Simulation summary

## galena (PbS) in Fm-3m, -1% biaxial strain in the (111) plane
PET-OMAD-S (machine-learned potential) results
V/N: 25.5 A^3/atom
lab value: unstrained PbS (Fm-3m): volume = 26.06 Å³/atom (250 K, diffraction)

## orthorhombic Fe₃CoNi₂Zn₂N₂ in Fmmm, #69
DFT-HSE06 results
V/N: 11.2 A^3/atom

## rhombohedral ScInGa₂N₄ in R3̄m, #166, (0001) plane strained biaxially by -1.2%
DFT-PBEsol results
V/N: 10.4 A^3/atom

## rhombohedral Cs₂AuCl in R3̄m, #166
vdW-DF2 results
V/N: 48.0 A^3/atom

## monoclinic MgCd₂SeSTe in Cm, #8
DFT-HSE06 results
V/N: 28.9 A^3/atom

## BaLaCuS2Se in Cmcm
DFT-HSE06 results
V/N: 26.8 A^3/atom

## LuTi2Ga4 in I4/mmm, +1.2% uniaxial strain along [001]
PET-OMAD-S (machine-learned potential) results
V/N: 16.9 A^3/atom

## monoclinic K₄AuBr₂Cl in P2/m, #10
DFT-PBEsol results
V/N: 34.3 A^3/atom

## tetragonal AlGaS₅ in I4̄, #82
DFT-r2SCAN results
V/N: 21.2 A^3/atom

## cubic Cr₇Ge in Pm3̄, #200, (001) plane strained biaxially by -1%
HISS results
V/N: 11.1 A^3/atom

## tetragonal HfTiO₄ (hafnium titanate) in I4₁md, #109, uniaxially strained by +2.4% along [001]
DFT-r2SCAN results
V/N: 11.6 A^3/atom

## orthorhombic Sn₂Ge₇Si in Imm2, #44
DFT-PBEsol results
V/N: 24.7 A^3/atom